Calculated properties

PET-MAD-S 1.6 (machine-learned potential) run on Cu8Ge (space group I4/mmm) finished: bulk modulus = 127 GPa
DFT-r2SCAN run on RhRbSe2 (space group R-3m) finished: bulk modulus = 59 GPa
PET-OMAD-S (machine-learned potential) run on BeHg4S5 (space group P3m1) finished: bulk modulus = 60 GPa
EAM (force field) run on Pt4AuCu5 (space group P4/mmm) finished: bulk modulus = 177 GPa
MACE-MPA-0 (machine-learned potential) run on ordered Hf0.5Ti0.5NiGe2 (space group P4mm) finished: bulk modulus = 123 GPa
DFT-r2SCAN run on Sn8Ni2Co (space group P-1) finished: bulk modulus = 78 GPa
PET-OMat-S (machine-learned potential) run on Al2InVBa2S8 (space group P-42m) finished: bulk modulus = 29 GPa
DFT-PBEsol run on HfIr3 (space group Pm-3m), at 2 GPa finished: bulk modulus = 321 GPa [measured: HfIr3 (Pm-3m) at ambient pressure: bulk modulus = 297.9 GPa (sound velocity)]
MACE-MPA-0 (machine-learned potential) run on Fe2Pt7 (space group P-31m) finished: bulk modulus = 235 GPa
DFT-r2SCAN run on SnY4AsS2 (space group P2/m), in the Y4SnSbS2 lattice finished: bulk modulus = 61 GPa
MACE-MPA-0 (machine-learned potential) run on ordered MnCo2Si0.5Ge0.5 (space group P4/mmm) finished: bulk modulus = 194 GPa
DFT-r2SCAN run on ScMg2N (space group R-3m) finished: bulk modulus = 63 GPa